Calculated properties

| Formula | Space group | observed | Theory | Mean atomic volume [Å3/atom] |
|---|---|---|---|---|
| trigonal Sr4Ga3 | P-3 | - | r2SCAN | 34 |
| orthorhombic Mg3PdAg | Cmcm | - | r2SCAN | 18 |
| C6H13NO4 | P2/c | volume = 9.75 Å³/atom (298 K, diffraction) | r²SCAN+rVV10 | 9 |
| orthorhombic Ti2Al | Cmcm | - | r2SCAN | 17 |
| rhombohedral LiSc3I8 | R-3m | - | r²SCAN+rVV10 | 34 |
| C5H9ClI5N5O | P-1 | volume = 16.88 Å³/atom (293 K, diffraction) | r²SCAN+rVV10 | 16 |
| hexagonal YAu6Zn6 | P6/mmm | - | r2SCAN | 17 |
| monoclinic MnFe2Br8 | C2/m | - | r²SCAN+U+rVV10 | 30 |